Y<sub>2</sub>LuZn<sub>6</sub>Al<sub>6</sub> (No. 69) by hybrid DFT (HSE06) → cell volume per atom 18.3 Å³ per atom
Pt<sub>4</sub>PdNi (No. 65) by EAM (force field) → cell volume per atom 14.6 Å³ per atom
VTaSe<sub>4</sub> (No. 13) by DFT (r2SCAN) (remark: doubtful) → cell volume per atom 21.8 Å³ per atom
Na<sub>2</sub>LiNiH<sub>6</sub> (No. 225), at a pressure of 6 GPa by DFT-PBEsol → cell volume per atom 7.8 Å³ per atom
post-perovskite MgGeO3 (Cmcm), at 2 GPa by DFT-PBEsol → cell volume per atom 9.1 Å³ per atom; vs lab value: MgGeO3 (C2/c) at ambient pressure: volume = 10.88 Å³/atom (293 K, diffraction)
Sc<sub>4</sub>N<sub>2</sub>Se<sub>3</sub> (No. 12) by DFT (r2SCAN) → cell volume per atom 19.2 Å³ per atom
MgNi<sub>4</sub>Zn<sub>3</sub> (No. 123) by hybrid DFT (HSE06) → cell volume per atom 12.2 Å³ per atom
SrNbF<sub>6</sub> (No. 225) by DFT (LDA) → cell volume per atom 20.0 Å³ per atom
Mg6FeCoC8 (P-1) by PET-OMat-S (machine-learned potential) → cell volume per atom 11.7 Å³ per atom
Hf<sub>2</sub>ZrSe<sub>4</sub>Te<sub>2</sub> (No. 164), +1% isotropic strain within the (0001) plane by SCAN+rVV10 → cell volume per atom 27.4 Å³ per atom
Mn<sub>8</sub>Al (No. 139) by DFT-PBEsol → cell volume per atom 10.8 Å³ per atom
In3GaTe4 (Pmmm) by DFT-PBEsol → cell volume per atom 28.1 Å³ per atom
Ba<sub>2</sub>La<sub>2</sub>O<sub>5</sub> (No. 14) by DFT-PBEsol → cell volume per atom 17.6 Å³ per atom
Pb<sub>3</sub>HgTe<sub>4</sub> (No. 123) by PET-MAD-S 1.6 (machine-learned potential) → cell volume per atom 33.6 Å³ per atom
AgTlS2 (Amm2) by DFT (r2SCAN) → cell volume per atom 25.8 Å³ per atom
In2Si2O7 (C2/m) by SevenNet-l3i5 (machine-learned potential) → cell volume per atom 12.4 Å³ per atom; vs lab value: volume = 11.89 Å³/atom (300 K, diffraction)
Hf<sub>4</sub>TlGaN<sub>2</sub> (No. 187) by DFT-PBEsol → cell volume per atom 15.8 Å³ per atom
MnFe<sub>3</sub>Co<sub>3</sub>Pt (No. 99), -1% isotropic strain within the (001) plane by PET-OMat-S (machine-learned potential) (remark: not the ground state) → cell volume per atom 12.1 Å³ per atom
Nb<sub>3</sub>MoC<sub>4</sub> (No. 166) by hybrid DFT (HSE06) → cell volume per atom 10.8 Å³ per atom
Cu<sub>2</sub>CdGeS<sub>2</sub>Te<sub>2</sub> (No. 42) by DFT (r2SCAN) → cell volume per atom 24.0 Å³ per atom
Mo<sub>3</sub>S<sub>5</sub>Se (No. 146) by r2SCAN+rVV10 → cell volume per atom 19.1 Å³ per atom
Nb<sub>5</sub>Te<sub>4</sub> (No. 87), under uniaxial strain of +2% in the [001] direction by DFT (r2SCAN) → cell volume per atom 22.3 Å³ per atom; vs lab value: unstrained Nb5Te4 (I4/m): volume = 21.63 Å³/atom (diffraction)
Ti<sub>2</sub>ZnN (No. 166), under uniaxial strain of +1.6% in the [1-100] direction by PET-MAD-S 1.6 (machine-learned potential) → cell volume per atom 13.0 Å³ per atom
CdFeC<sub>2</sub>O<sub>6</sub> (No. 148), AFM, alternating (10-10) planes by DFT (r2SCAN) → cell volume per atom 10.5 Å³ per atom
Hf2ZrTiO8 (C2/m) by DFT-PBEsol → cell volume per atom 11.9 Å³ per atom
PdPt<sub>3</sub>Si<sub>4</sub> (No. 2), under uniaxial strain of -1.5% in the [100] direction by DFT (r2SCAN) → cell volume per atom 14.9 Å³ per atom
A15 Zr<sub>3</sub>Sn (No. 223) by DFT (r2SCAN) → cell volume per atom 22.4 Å³ per atom; vs lab value: volume = 22.31 Å³/atom (diffraction)
CsRb<sub>3</sub>P<sub>2</sub>Br<sub>10</sub> (No. 25) by DFT-PBEsol → cell volume per atom 35.2 Å³ per atom
V<sub>2</sub>FeIr<sub>3</sub> (No. 65) by PET-OMat-S (machine-learned potential) → cell volume per atom 13.4 Å³ per atom
AgZn<sub>5</sub> (No. 65), +2.4% isotropic strain within the (001) plane by DFT-PBEsol → cell volume per atom 14.5 Å³ per atom
ZrPd<sub>2</sub>Cu (No. 139), -4.5% isotropic strain within the (110) plane by SevenNet-l3i5 (machine-learned potential) → cell volume per atom 15.6 Å³ per atom
CdZn<sub>6</sub>Se<sub>7</sub> (No. 160) by DFT-PBEsol → cell volume per atom 23.1 Å³ per atom